According to DFT-LDA, the (111) surface of Ni (space group Fm-3m) (7.9 Å film) has a surface formation energy of 2.5 J m⁻². In experiments on Ni (Fm-3m), the mean surface energy is 2.28 J/m² (crystal-vapor).
At the MEAM (force field) level, L10 PdCu shows an average volume per atom of 13 Å³ per atom. Measurements on PdCu (Pm-3m) find a volume of 13.34 Å³/atom (diffraction).